Simulation summary

Crystal; Space group; System; Theory; Remark; Result; measured
TiPt3S3Se5; Cm, #8; -; r2SCAN+D3(BJ); -; mean interatomic distance between selenium and its 3 nearest neighbouring atoms 2.536 Å; -
CsRbHOCl; Cm; -; HSEsol; -; theoretical smallest direct gap 4.691 eV; -
ordered PbS0.25Se0.75; Cmmm, #65; substitutional tellurium on the selenium site (TeSe) (site 1 of 2), 1 out of 12; r2SCAN+rVV10+SOC; doubtful: it includes the strain energy of another functional's geometry; ΔE_sub 0.54 eV; -
PtSeTe; P21/m, #11; (001) surface plane, t_film = 13.6 Å; DFT (LDA); -; E_vac − E_F 5.06 eV; -
HfTaC2; P4/nmm, #129; (100) surface plane, t_film = 9.6 Å; r2SCAN+SOC; -; E_vac − E_F 3.65 eV; -
Tl2Cr2PbO8; R-3m, #166; -; r2SCAN+rVV10; -; "theoretical largest eigenvalue gap in the neighborhood of the Fermi level 2.133 eV; theoretical HOMO-LUMO gap 2.133 eV"; -
TiNbW2N4; Amm2, #38; neutral nitrogen self-interstitial (N(i)), 24 atoms per supercell; DFT-r2SCAN; -; density of states within about 0.4 eV of the Fermi energy 0.220 states/eV per atom; -
RbGeSbBr6; P312, #149; neutral bromine vacancy (VBr), 27-atom supercell, elemental reference states; DFT-HSE06; doubtful: it includes the strain energy of another functional's geometry; formation energy 1.63 eV; -
germanium oxide (GeO2); Pna21, #33; (100) surface plane, t_film = 5.2 Å; WC; -; valence band maximum below the vacuum level 8.12 eV; -
VMoS2TeSe; Pm; -; HSE06+D3(BJ); -; theoretical energy band gap 0.00 eV; -
CdI2-type SiS2; P-3m1; sheet, 3 layers; r2SCAN+rVV10; -; cleaving energy 0.30 J/m2; -
AgSbSe; Pnma; -; PET-OMAD-S+D3(BJ) (machine-learned potential); -; ΔE_f 0.06 eV per atom; -
ordered AuIn0.5Al1.5; P-4m2, #115; neutral gold self-interstitial (Au(i)), 24-atom supercell, elemental reference states; SCAN+rVV10; doubtful: it includes the strain energy of another functional's geometry; formation energy 0.66 eV; -
PdPtGe; P63mc; -; PET-OMAD-S (machine-learned potential); -; average volume per atom 15.5 Å³ per atom; -
LaMnSi; P4/nmm, #129; -; DFT-PBEsol; -; "lattice constant a 3.979 Å; c-axis length 7.507 Å; calculated density 6.202 g/cm³; ⟨d_NN⟩ 2.599 Å; separation of the closest pair of atoms 2.385 Å"; a = 4.181 Å
Pd2Ga2Al; -; (10-10) film, about 11 Å thick (on the ordered crystal's own axes), with Tl for the outermost Ga; TM; -; E_vac − E_F 4.04 eV; -
Ti2Rh3Cu; P-3m1, #164; (10-10) surface plane, t_film = 11.1 Å; SOGGA; doubtful: it includes the strain energy of another functional's geometry; surface energy 2.68 J/m2; -
Ti3FeRh2; P4/mmm, #123; (110) surface plane, t_film = 4.1 Å; DFT-r2SCAN; -; surface energy 2.15 J/m2; -
CuInCrS4; Imma, #74; neutral chromium self-interstitial (Cr(i)), 28 atoms per supercell; PBEsol+DMFT; -; "maximum long-time d-shell magnetic moment in the paramagnetic phase 3.021 μB; maximum instantaneous local moment of a d shell 3.264 μB"; -
Hf2Fe3Sn; P63/mmc, #194; neutral iron vacancy (VFe), 36 atoms per supercell; mBEEF; -; "density of states within about 0.4 eV of the Fermi energy 0.661 states/eV per atom; spin polarization P close to the Fermi level -24.27 %; largest local magnetic moment (spin contribution) 2.486 μB"; -
Pt6Cu5Al; Cmmm; (010) surface, 5.9 Å film; DFT-r2SCAN; -; density of states within about 0.2 eV of the Fermi energy 0.631 states/eV per atom; -
SrPtH4; Immm, #71; (001) surface plane, t_film = 10.5 Å; DFT-HSE06; -; theoretical smallest direct gap 2.894 eV; -
SrYMg4Pt2; Pm, #6; -; rev-vdW-DF2; -; density of states within about 0.4 eV of the Fermi energy 0.539 states/eV per atom; -
Th2S2SeH2; R-3m; sheet, 1 layer; r2SCAN+D3(BJ); -; ΔE_f -1.67 eV per atom; -